First-principles data

Q: What does MACE-MPA-0 (machine-learned potential) give for MnAl2GeO6 (R3)?
A: The bulk modulus K is 201 GPa.

Task: estimate the DFT (r2SCAN) result for Ti2ScN (R-3m) (with the lattice vectors of Ti2GaN).
Answer: bulk modulus K 190 GPa

Task: estimate the PET-OMAD-S (machine-learned potential) result for Hf3WN6 (Cmc2_1).
Answer: bulk modulus K 194 GPa

Task: estimate the DFT (PBEsol) result for CrNiCo4Al2 (R-3m).
Answer: bulk modulus K 207 GPa

Q: What does DFT (PBEsol) give for LuCu6O8 (Fm-3m)?
A: The bulk modulus K is 146 GPa.

Q: What does MACE-MPA-0 (machine-learned potential) give for TaMo2 (Fd-3m) (on the lattice of TaV2)?
A: The bulk modulus K is 504 GPa.

Q: What does MACE-MPA-0 (machine-learned potential) give for Ni2S3 (R-3)?
A: The bulk modulus K is 82 GPa.

Q: What does EAM (force field) give for Co2PtFe4 (I4mm) (remark: doubtful: it relaxed to a cell whose proportions differ from the given one's by over 8%)?
A: The bulk modulus K is 203 GPa.

Q: What does MACE-MPA-0 (machine-learned potential) give for HfCuGeSi (P4/nmm)?
A: The bulk modulus K is 125 GPa.

Task: estimate the SOGGA result for TaRhAl5 (P4/mmm) (with the lattice vectors of ZrRhAl5).
Answer: bulk modulus K 115 GPa

Task: estimate the r2SCAN+D3(BJ) result for TlGaSSe (P3m1).
Answer: bulk modulus K 27 GPa

Q: What does PET-OMat-S (machine-learned potential) give for MgHg4S3Te2 (R3m)?
A: The bulk modulus K is 40 GPa.

Q: What does DFT (LDA) give for Zn2SnSiP4 (I-4)?
A: The bulk modulus K is 89 GPa.

Q: What does DFT (PBEsol) give for BaScSnF (P4/nmm)?
A: The bulk modulus K is 40 GPa.

Q: What does DFT (LDA) give for NbVS2Se2 (P-3m1) (remark: doubtful)?
A: The bulk modulus K is 56 GPa.

Task: estimate the PET-OMat-S (machine-learned potential) result for Nb5W4 (P-3m1).
Answer: bulk modulus K 218 GPa

Q: What does PET-MAD-S 1.6 (machine-learned potential) give for CuInBr4 (I-4)?
A: The bulk modulus K is 10 GPa.

Q: What does PET-OMat-S (machine-learned potential) give for Mo2Co3Ni3 (P-6m2)?
A: The bulk modulus K is 239 GPa.

Q: What does DFT (PBEsol) give for Nb11W (Immm)?
A: The bulk modulus K is 191 GPa.

Task: estimate the PET-OMat-S (machine-learned potential) result for Ni3PtAu2Cu9 (Cm).
Answer: bulk modulus K 157 GPa

Task: estimate the DFT (PBEsol) result for β-CuCNS (R3m).
Answer: bulk modulus K 57 GPa

Task: estimate the hybrid DFT (HSE06) result for Ti2RuC (P6_3/mmc).
Answer: bulk modulus K 228 GPa

Q: What does MACE-MPA-0 (machine-learned potential) give for Ni3In2Bi (P6/mmm) (ordered P6/mmm structure with 33% unlike-atom pairs)?
A: The bulk modulus K is 81 GPa.

Task: estimate the PET-OMat-S (machine-learned potential) result for C40 NbSi2 (P6_422).
Answer: bulk modulus K 171 GPa
As measured, it has a bulk modulus of 191.5 GPa (single crystal, resonant ultrasound spectroscopy).

Task: estimate the EAM (force field) result for Ti3MoCo2Cu2 (P4mm).
Answer: bulk modulus K 126 GPa

Task: estimate the PET-OMat-S (machine-learned potential) result for CrNi2AuN (P4/mmm) (remark: not the ground state).
Answer: bulk modulus K 170 GPa

Task: estimate the PET-OMAD-S (machine-learned potential) result for Y4Ir7Ge6 (Im-3m).
Answer: bulk modulus K 168 GPa

Task: estimate the PET-OMat-S (machine-learned potential) result for IrB2 (Pmmn).
Answer: bulk modulus K 265 GPa

Q: What does PET-OMat-S (machine-learned potential) give for TaSi7C8 (P3m1)?
A: The bulk modulus K is 204 GPa.

Task: estimate the DFT (PBEsol) result for ordered Ta0.5Nb0.5Sn2 (I422).
Answer: bulk modulus K 110 GPa

Task: estimate the PET-OMat-S (machine-learned potential) result for GeBi2Se4 (R-3m).
Answer: bulk modulus K 37 GPa

Task: estimate the MACE-MPA-0 (machine-learned potential) result for CsV2S2O (P4/mmm).
Answer: bulk modulus K 34 GPa